compound  space group  system  observed  method  remark  result
InMgPt  I4mm, #107  -  -  r2SCAN  -  unit cell dimension a 3.483 Å; lattice constant c 8.849 Å; ρ 10.34 g/cm3; average distance from each atom to its closest neighbor 2.795 Å; smallest interatomic separation 2.793 Å
IrMnSi2  C2/m, #12  -  -  r2SCAN  -  unit cell dimension a 5.720 Å; cell parameter along the b axis 5.721 Å; lattice constant c 2.896 Å; ρ 10.63 g/cm3; average distance from each atom to its closest neighbor 2.486 Å; mean separation ⟨d⟩ between iridium and its 8 closest neighbors 2.487 Å
AgAl5CoRu3  Cm, #8  Ni_Ru (next to 1 Ag, 7 Al, 2 Co and 4 Ru), site fraction 1/9  -  HSE06  doubtful: it includes the strain energy of another functional's geometry  ΔE_sub 1.1 eV
Al2As5GaIn2  C2/m, #12  -  -  HSE06  -  density of states N(E) averaged over approximately EF ± 0.4 eV 0.376 states/eV per atom
(11-20)-oriented As2Cu2U surface  P-3m1, #164  4.0-Å-thick slab  -  PBEsol  -  net magnetic moment μ 0.4 μB per atom
BeCu2I4  I-42m  (101) surface, 5.3 Å film  -  HSE06  -  surface energy per unit area 0.1 J/m2
CGe7  Imm2, #44  neutral V_Ge (site 5 of 7), cell size N_atoms = 32  -  GFN1-xTB (tight binding)  -  theoretical gap between the highest occupied and lowest unoccupied levels 0.000 eV
Hf2NbO8V  Cmm2, #35  neutral v_O (site 4 of 4), cell size N_atoms = 24  -  PBEsol  -  average outward displacement of the defect's nearest neighbors 0.123 Å; largest displacement of a host atom 0.220 Å
CrPS3Te  C2/m  sheet, 2 layers  -  r2SCAN  -  net magnetic moment μ 0.5 μB per atom
(110)-oriented GeNiRu2Si2 surface  P4/mmm, #123  8.4-Å-thick slab  -  r2SCAN  -  density of states N(E) averaged over approximately EF ± 0.2 eV 0.447 states/eV per atom
Mo3ReS5Se3  Cm, #8  -  -  HISS  -  density of states N(E) averaged over approximately EF ± 0.4 eV 0.182 states/eV per atom
silicon(IV) selenide  P-4m2, #115  ultrathin sheet, 1L  -  HSE06+D3  -  ionization potential (IP) 5.4 eV
BiP5Rh9  P1, #1  pair arrangement: intermediate  -  r2SCAN  -  density of states N(E) averaged over approximately EF ± 0.4 eV 0.344 states/eV per atom
AlV8  C2/m, #12  -  -  GAM  -  mean atomic volume 14 A^3/atom
Hf4ZrC5  I4/mmm  -  -  r²SCAN+SOC  doubtful: it includes the strain energy of another functional's geometry  formation energy -1.1 eV/atom
Cr3Cu2S8Sb  R-3m, #166  neutral S_Cu, cell size N_atoms = 28  -  PBEsol  -  density of states N(E) averaged over approximately EF ± 0.4 eV 0.405 states/eV per atom; spin polarization near EF 37.02 %; cell spin magnetic moment 14.87 μB; maximum atom-resolved spin moment 2.471 μB
AuSiSr  P-3m1, #164  Ca_Sr, site fraction 1/18  -  vdW-DF3-opt2  doubtful: it includes the strain energy of another functional's geometry  ΔE_sub 0.1 eV
Hf2CrIn  P4/mmm  (110) surface, 11.5 Å film  -  HSE06  doubtful  workfunction 4.4 eV
BaCuGe3  Fmm2, #42  -  -  r2SCAN  -  mean atomic volume 21 A^3/atom
Cd3Hg3S4Se2  P3m1, #156  As_Se (next to 4 Cd), site fraction 1/6  -  PBEsol  doubtful: the moment doesn't fit the electron count, so bands are partly filled on this k-mesh  cell spin magnetic moment 0.691 μB; maximum atom-resolved spin moment 0.101 μB
CoMn2O6  -  Fe_Mn in a sheet, 16.7% Fe doping  -  PBEsol  not the ground state; doubtful: the cells may be in different spin or electronic states, so their differences needn't come from the stated change  density of states N(E) averaged over approximately EF ± 0.4 eV 0.492 states/eV per atom; spin polarization near EF 24.36 %; cell spin magnetic moment 15.59 μB
Al9Mg5  R-3m, #166  neutral V_Al (site 3 of 3), magnesium-rich, 56 atoms/cell  -  mBEEF  doubtful: it includes the strain energy of another functional's geometry  defect formation energy 0.7 eV
Ga2SrTe4  Cccm, #66  -  Ga2SrTe4 (I4/mcm): band gap 0.93 eV (powder, 295 K, diffuse reflectance)  r2SCAN  -  theoretical maximum bandgap in the neighbourhood of the Fermi energy 0.764 eV; theoretical gap between the highest occupied and lowest unoccupied levels 0.764 eV
manganese aluminum  Pm-3m, #221  As_Al, site fraction 1/16  -  HSEsol  doubtful  cell spin magnetic moment 57.35 μB
(11-20)-oriented Be2LiNaP2 surface  P-3m1, #164  5.5-Å-thick slab  -  LDA  -  theoretical electronic band gap 1.2 eV
Al4Ca2InPt3  P-4m2, #115  -  -  r2SCAN  -  density of states N(E) averaged over approximately EF ± 0.4 eV 0.439 states/eV per atom
HgIn4P4S  R3m  Cd substituting for In (site 2 of 4), 1 in 16  -  HSE06  -  theoretical maximum bandgap in the neighbourhood of the Fermi energy 0.934 eV; theoretical gap between the highest occupied and lowest unoccupied levels 0.000 eV
AuGeLa  P-6m2, #187  -  AuGeLa (P63mc): volume 23.45 Å³/atom (diffraction)  PET-MAD-S 1.6 (machine-learned potential)  -  mean atomic volume 24 A^3/atom
elemental phosphorus  P-3m1, #164  ultrathin sheet, 1L  -  HSE06+D3(BJ)  -  conduction band minimum below the vacuum level 3.9 eV
(110)-oriented Fe2GeMn surface  F-43m, #216  6.0-Å-thick slab  -  HSE06  doubtful: it includes the strain energy of another functional's geometry  surface energy per unit area 1.1 J/m2
(010)-oriented Au2SbSn2 surface  Cmc21, #36  18.8-Å-thick slab  -  HSE12s  doubtful: it includes the strain energy of another functional's geometry  surface energy per unit area 0.5 J/m2
(110)-oriented CrNi5 surface  P4/mmm, #123  5.2-Å-thick slab  -  PBEsol+SOC  doubtful  net magnetic moment μ 0.6 μB per atom